First-principles data

We ran MACE-MPA-0 (machine-learned potential) on WCu9Al2 (space group P-3m1) (at 2.5 GPa) and found that its V/N is 12.4 Å³/atom.

When Zn3SeTe2 (space group Cmc21) (+4.5% biaxial strain in the (001) plane) is calculated with GGA-PBE, the V/N is 29.1 Å³/atom.

We ran rSCAN on AlB2-type vanadium diboride (space group P6/mmm) and found that its V/N is 7.8 Å³/atom. Experimentally, it has a volume of 7.93 Å³/atom (295 K, diffraction).

We ran GGA-PBE on HfZrMoN3 (space group P3m1) and found that its V/N is 11.5 Å³/atom.

We ran GGA-PBEsol on GaIn2N3 (space group Cmcm) and found that its V/N is 13.5 Å³/atom.

We ran GFN1-xTB (tight binding) on SnGeBi4Te8 (space group C2/m) (-1.5% biaxial strain in the (001) plane) (remark: doubtful: it relaxed to a cell whose proportions differ from the given one's by over 8%) and found that its V/N is 27.5 Å³/atom.

We ran rigid-ion Morse (force field) on zinc silicate-II and found that its V/N is 11.3 Å³/atom. In experiments on Zn2SiO4 (R-3), the volume is 12.46 Å³/atom (diffraction).

We ran SevenNet-l3i5 (machine-learned potential) on GeSc2Se2Te2 (space group I-4m2) (+0.8% biaxial strain in the (001) plane) and found that its V/N is 27.0 Å³/atom.

When Re2WMoO12 (space group P4mm) is calculated with GGA-PBEsol, the V/N is 13.5 Å³/atom.

We ran MACE-MPA-0 (machine-learned potential) on θ-alumina (-2.4% uniaxial strain along [001]) and found that its V/N is 9.6 Å³/atom. When unstrained Al2O3 (C2/m) is measured, the volume is 9.37 Å³/atom (diffraction).

We ran GGA-PBEsol on GeSi9 (space group I-4m2) (-1.6% uniaxial strain along [100]) and found that its V/N is 20.1 Å³/atom.

When indium gallium zinc oxide (space group Imma) is calculated with MACE-MPA-0 (machine-learned potential), the V/N is 12.0 Å³/atom.